| formula | space group | system | theory | remark | result | measured |
|---|---|---|---|---|---|---|
| cadmium(II) oxide | P4/nmm | on the lattice of SnO | LDA | - | calculated band-gap energy 0.00 eV | unstrained CdO (Fm-3m): band gap = 0.84 eV (100 K, thermoreflectance) |
| MgSnS2 | - | sheet, +1% uniaxial strain along a shortest lattice vector | r2SCAN | doubtful | E_vac − E_CBM 4.42 eV | - |
| MnP-type chromium monophosphide | Pnma | +0.75% biaxial strain in the (001) plane | LDA (VWN) | - | average DOS within approximately ±0.2 eV of the Fermi level 0.826 states/eV per atom | - |
| TaMoN2 | Pmm2 | - | PBEsol | - | calculated band-gap energy 0.00 eV | - |
| zinc(II) sulfide | P63mc | on the lattice of ZnSe | PET-MAD-S 1.6+D3(BJ) (machine-learned potential) | - | frequency of the lowest Γ-point optical mode (negative values denote imaginary frequencies) 76.52 cm^-1 | - |
| ordered In0.5Ga0.5As | P-4m2 | on the lattice of InGaSb2 | PBEsol | doubtful | shear modulus (VRH average) 23.24 GPa; VRH Young's modulus 48.22 GPa; C11 49.91 GPa; C12 -2.33 GPa; C13 3.94 GPa; C33 45.51 GPa | - |
| chalcopyrite copper aluminium diselenide | I-42d | - | PBE | - | crystallographic density Dx 4.623 g/cc; mean NN distance 2.435 angstrom; unit-cell parameter a 5.656 angstrom; c-axis lattice parameter 11.16 angstrom; mean bond length between the Se site and its 4 nearest neighbours 2.438 angstrom | density = 4.7 g/cm³ (chalcopyrite), a = 5.602, c = 10.944 Å (chalcopyrite) |
| Ga3P2As | I-4m2 | on the lattice of In3P2As | MACE-MPA-0 (machine-learned potential) | - | shear modulus (VRH average) 28.38 GPa; VRH Young's modulus 55.52 GPa; C11 56.96 GPa; C12 -7.69 GPa; C13 2.99 GPa; C33 49.10 GPa | - |
| ordered In0.25Ga0.75N | P3m1 | - | PBEsol+D3(BJ) | - | calculated minimum direct band gap 0.307 eV | In0.25Ga0.75N (alloy, P63mc): band gap = 2.55 eV (film, 105 nm, 295 K, optical transmission) |
| AlBN2 | P-4m2 | -1% biaxial strain in the (110) plane | PBEsol | - | volume 8.0 A^3/atom | - |
| W3NbSe8 | Imm2 | -1.5% uniaxial strain along [001] | PBE+D3(BJ) | - | strain energy 2.662 meV/atom; σ_uniaxial (tensile > 0) -2.821 GPa | - |
| ScCdRbN2 | P-4m2 | - | MACE-MPA-0 (machine-learned potential) | - | shear modulus (VRH average) 15.44 GPa; VRH Young's modulus 41.32 GPa; C11 95.41 GPa; C12 66.90 GPa; C13 7.91 GPa; C33 61.26 GPa | - |
| corundum-type indium sesquioxide | R-3c | -1% biaxial strain in the (0001) plane | PET-OMAD-S (machine-learned potential) | - | strain energy 2.373 meV/atom; ⟨σ∥⟩ (tension positive) -2.992 GPa | - |
| Fe2O3 | R-3c | +1.6% biaxial strain in the (0001) plane, other dimensions held | PBEsol | doubtful: the run may have ended in a false, metastable or unconverged electronic or spin state | net spin moment 0.40 Bohr magnetons per atom | unstrained Fe2O3 (α (hematite), R-3c): saturation moment per atom = 0.002 μB (in a saturating field, along perpendicular to [111], weak ferromagnetic moment of canted antiferromagnet) |
| cadmium(II) chloride | P42/mnm | - | LDA | - | hole effective mass (harmonic mean over directions) 1.606 m_e | - |
| PdWGe | P-62m | - | MACE-MPA-0 (machine-learned potential) | - | shear modulus (VRH average) 65.75 GPa; VRH Young's modulus 181.7 GPa; C11 327.4 GPa; C12 201.7 GPa; C13 238.2 GPa; C33 287.2 GPa | - |
| Ni3Co3FeMn | R-3m | -0.75% biaxial strain in the (0001) plane | MACE-MPA-0 (machine-learned potential) | - | strain energy 1.604 meV/atom; ⟨σ∥⟩ (tension positive) -3.094 GPa | - |
| ordered Mg0.375Cd0.625O | Pm | - | PBEsol | - | effective mass of electrons 0.16 m_e | - |
| Zr2FeB2 | P4/mbm | - | WC | - | calculated band-gap energy 0.00 eV | - |
| Cd4Se2STe | Pmm2 | -1.5% uniaxial strain along [100] | r2SCAN+D3(BJ) | - | calculated minimum direct band gap 0.751 eV | - |
| ordered In0.75Ga0.25Se | I-42m | +1.5% uniaxial strain along [001] | r2SCAN | - | strain energy 1.257 meV/atom; σ_uniaxial (tensile > 0) 1.018 GPa | - |
| CrWO4 | P-421m | +1.5% biaxial strain in the (110) plane | PBEsol | - | largest atomic spin magnetic moment 1.457 μ_B; strain energy 7.694 meV/atom; ⟨σ∥⟩ (tension positive) 8.496 GPa | - |
| Au4V | I4/m | -1.2% biaxial strain in the (110) plane | SevenNet-l3i5 (machine-learned potential) | - | strain energy 1.465 meV/atom; ⟨σ∥⟩ (tension positive) -1.102 GPa | - |
| SnHfSr2O6 | Fm-3m | - | PBEsol | - | volume 13.6 A^3/atom | - |